At the PET-OMAD-S+D3(BJ) (machine-learned potential) level, CdI2-type SiS2 (space group P-3m1) (+1.5% uniaxial strain along [11-20]) (remark: without LO-TO splitting) shows a top zone-centre optical mode of 573 1/cm. Measurements on unstrained SiS2 (bulk chain structure of edge-sharing tetrahedra, Ibam) find a highest zone-centre phonon of 630 cm⁻¹ (Raman). According to PET-OMAD-S (machine-learned potential), ordered In0.8Al0.2As (space group #160) (remark: without LO-TO splitting) has a top zone-centre optical mode of 347 1/cm. At the rVV10 level, Ta2WSnTe8 (space group #156) (remark: without LO-TO splitting) shows a top zone-centre optical mode of 217 1/cm. According to SevenNet-0 (machine-learned potential), LuCoSi (space group P4/nmm) (remark: without LO-TO splitting) has a top zone-centre optical mode of 354 1/cm. At the r²SCAN level, ordered Ga0.8Al0.2P0.8Sb0.2 (space group #44) (-1% biaxial strain in the (001) plane) (remark: without LO-TO splitting) shows a top zone-centre optical mode of 444 1/cm. At the PBEsol level, Mg3Sc4Al (space group P4/mmm) (remark: without LO-TO splitting) shows a top zone-centre optical mode of 275 1/cm. At the MACE-MPA-0 (machine-learned potential) level, GaB2P3 (space group P3m1) (remark: without LO-TO splitting) shows a top zone-centre optical mode of 562 1/cm. According to GAM, Na2SiN2 (space group #12) (on the lattice of Na2CN2) (remark: without LO-TO splitting) has a top zone-centre optical mode of 1366 1/cm. According to PBEsol, HfSi4C5 (space group #8) (on the lattice of GeSi4C5) (remark: doubtful: a control may not isolate what it is meant to, or may not be quite as described; without LO-TO splitting) has a top zone-centre optical mode of 929 1/cm. At the LDA level, TaP (space group #109) (-3.6% uniaxial strain along [001]) (remark: without LO-TO splitting) shows a top zone-centre optical mode of 426 1/cm. When unstrained TaP (non-centrosymmetric body-centred tetragonal (NbAs type), I41md) is measured, the highest zone-centre phonon is 410.9 cm⁻¹ (single crystal, 300 K, polarized micro-Raman). At the PBEsol level, BeZnTe2 (space group #156) (-2.25% biaxial strain in the (0001) plane) (remark: without LO-TO splitting) shows a top zone-centre optical mode of 473 1/cm. According to r²SCAN, Na2Ga2O2SSe (space group #6) (remark: without LO-TO splitting) has a top zone-centre optical mode of 709 1/cm. At the PET-OMAD-S (machine-learned potential) level, YHfCu4 (space group #123) (remark: without LO-TO splitting) shows a top zone-centre optical mode of 202 1/cm. According to r²SCAN, NaFeS3 (space group #148) (+2% biaxial strain in the (0001) plane, other dimensions held) (remark: without LO-TO splitting) has a top zone-centre optical mode of 399 1/cm. According to GAM, BaInO6I (space group #149) (remark: without LO-TO splitting) has a top zone-centre optical mode of 675 1/cm. At the SevenNet-0 (machine-learned potential) level, ZrPtPdMg (space group #216) (remark: without LO-TO splitting) shows a top zone-centre optical mode of 244 1/cm. According to PBEsol, LaHfCu2 (space group #123) (on the lattice of LaHfRh2) (remark: without LO-TO splitting) has a top zone-centre optical mode of 159 1/cm. According to EAM (force field), Cu2Au2Ag (space group #15) (+1.5% biaxial strain in the (001) plane) (remark: without LO-TO splitting) has a top zone-centre optical mode of 198 1/cm. At the r2SCAN+D3(BJ) level, ZrSn2S4Se2 (space group #156) (at 4 GPa) (remark: without LO-TO splitting) shows a top zone-centre optical mode of 366 1/cm. According to HSE06, TaNbTi (space group #74) (on the lattice of TaNbMn) (remark: doubtful: it relaxed to a cell whose proportions differ from the given one's by over 8%; without LO-TO splitting) has a top zone-centre optical mode of 383 1/cm. At the PBEsol level, CdSnAsSb (space group #160) (+1.5% uniaxial strain along [0001]) (remark: without LO-TO splitting) shows a top zone-centre optical mode of 218 1/cm. According to PBEsol, Ra2ZnTeO6 (space group #225) (remark: without LO-TO splitting) has a top zone-centre optical mode of 644 1/cm. According to PET-OMat-S (machine-learned potential), HfCu2 (space group P6/mmm) (remark: without LO-TO splitting) has a top zone-centre optical mode of 231 1/cm. At the r²SCAN level, Rh2CdIn3 (space group #69) (remark: without LO-TO splitting) shows a top zone-centre optical mode of 233 1/cm.